Q: What does vdW-DF-C09 give for tetragonal Zn2ScPd3 [P4/mmm]?
A: The average DOS within approximately ±0.2 eV of the Fermi level is 0.310 states/eV per atom.

Experimentally, GaTe0.5Se0.5 (alloy, monoclinic, C2/m) has a band gap of 1.8 eV (nanostructure, photoluminescence).
Q: What does r²SCAN+rVV10 give for trigonal Ga2TeSe [P3m1]?
A: The calculated Eg is 0.83 eV.

Task: estimate the HSE12s result for orthorhombic HfTiGe2O8 [Imm2].
Answer: calculated Eg 3.85 eV

Task: estimate the DFT (PBEsol) result for orthorhombic HgGeS [Pmn2_1].
Answer: mass per unit volume 7.350 g/cc, nearest-neighbor distance averaged over all atoms 2.650 angstrom, unit-cell parameter a 3.523 angstrom, c-axis lattice parameter 5.364 angstrom and mean S-site bond distance (CN = 3) 2.450 angstrom

Q: What does PET-OMat-S (machine-learned potential) give for tetragonal Mn2FeRh2CoAl2 [P-4m2]?
A: The bulk elastic modulus is 158 GPa.

Task: estimate the MACE-MPA-0 (machine-learned potential) result for tetragonal Nb5Pt2 [I4/mmm].
Answer: c44 44.33 GPa, polycrystalline Poisson's ratio ν (Hill average) 0.365, longitudinal sound velocity vl (polycrystalline) 4.822 km/s, polycrystalline transverse sound velocity 2.221 km/s and Debye temperature from elastic constants 287.1 K

Q: What does DFT (r2SCAN) give for monoclinic Ba2Zn2Se3S [Pm]?
A: The volume is 34.5 Å^3/atom.

When Cr5B3 (I4/mcm) is measured, a = 5.46 Å (Cr5B3 type).
Q: What does DFT (r2SCAN) give for tetragonal Cr5B3 [I4/mcm]?
A: The unit-cell parameter a is 5.410 angstrom, the c-axis lattice parameter is 9.862 angstrom, the mass per unit volume is 6.729 g/cc, the nearest-neighbor distance averaged over all atoms is 2.076 angstrom, the shortest B–X distance (X in the first shell) is 1.806 angstrom and the distance from B to its farthest first-shell neighbor is 2.465 angstrom.

Q: What does DD-r²SCANH give for trigonal Mo3S5Se [P3m1]?
A: The calculated Eg is 1.04 eV.

Task: estimate the hybrid DFT (HSE06) result for Mg2Ge5ZnO8 [P4mm].
Answer: calculated minimum direct energy gap 2.024 eV

Q: What does PET-OMat-S (machine-learned potential) give for hexagonal Mn3S2Se [P6_3mc] (remark: without LO-TO splitting)?
A: The maximum zone-center phonon frequency (no LO-TO splitting) is 295 cm⁻¹.

Task: estimate the r²SCAN+rVV10 result for trigonal SnSb4Se7 [P-3m1].
Answer: volume 27.1 Å^3/atom